Calculated properties

[MS1] AlAu₂MgCa (F222, orthorhombic): volume = 21.2 Å^3/atom
[r2SCAN meta-GGA] ZnAg₂SiS₂Se₂ (Fmm2, orthorhombic): volume = 22.4 Å^3/atom
[r2SCAN meta-GGA] Co₂TiSc (Cmmm, orthorhombic) (remark: doubtful): volume = 14.4 Å^3/atom
[optPBE-vdW] AlTaB (Cmcm, orthorhombic): volume = 12.7 Å^3/atom
[DFT-LDA] CoTe₅ (P2/m, monoclinic): volume = 27.4 Å^3/atom
[r2SCAN meta-GGA] BaB₂HfO₆ (R3̄, rhombohedral): volume = 13.0 Å^3/atom; vs experiment: BaB2HfO6 (R3c): volume = 13.00 Å³/atom (295 K, diffraction)
[rev-vdW-DF2] YZrN2 (R-3m): volume = 13.1 Å^3/atom
[PET-OMat-S+D3(BJ) (machine-learned potential)] GaPSiTe (P3m1, trigonal): volume = 23.4 Å^3/atom
[DFT (PBEsol)] Co₅Ru (P6̄2m, hexagonal): volume = 10.7 Å^3/atom
[MACE-MPA-0 (machine-learned potential)] WP2 (Cmc21), +1% biaxial strain in the (100) plane: volume = 14.8 Å^3/atom; vs experiment: unstrained WP2 (Cmc21): volume = 14.64 Å³/atom (diffraction)
[r2SCAN meta-GGA] Mg₂CsKAs₂ (P4mm, tetragonal): volume = 29.5 Å^3/atom
[OFR2] Ga₃La₂Ba (P4/mmm, tetragonal) (remark: doubtful: the cell isn't fully relaxed): volume = 27.8 Å^3/atom
[rVV10] Sc₂CF₂ (R3̄m, rhombohedral): volume = 13.3 Å^3/atom
[DFT-LDA] Hg₂Cd₂SeTe₃ (Pmm2, orthorhombic): volume = 32.2 Å^3/atom
[r²SCAN+rVV10] LaSO (Cmce): volume = 19.3 Å^3/atom; vs experiment: volume = 19.43 Å³/atom (diffraction)
[PET-OMat-S (machine-learned potential)] Fe₂Ca₂OS₂F₂ (I4/mmm, tetragonal): volume = 15.7 Å^3/atom